ThNiSi (I41md): calculated and measured properties

Lattice constant c
- calculated, DFT (r2SCAN): 13.95 Å
- measured: 14.09 Å (polycrystal)

Lattice constant a
- calculated, DFT (r2SCAN): 4.085 Å
- measured: 4.07 Å (polycrystal)